First-principles data

With GGA-PBEsol, we obtain for the potassium tin arsenide KSnAs in P6₃mc a volume of 31.0 Å³/atom. Experimentally, it has a volume of 31.13 Å³/atom (diffraction).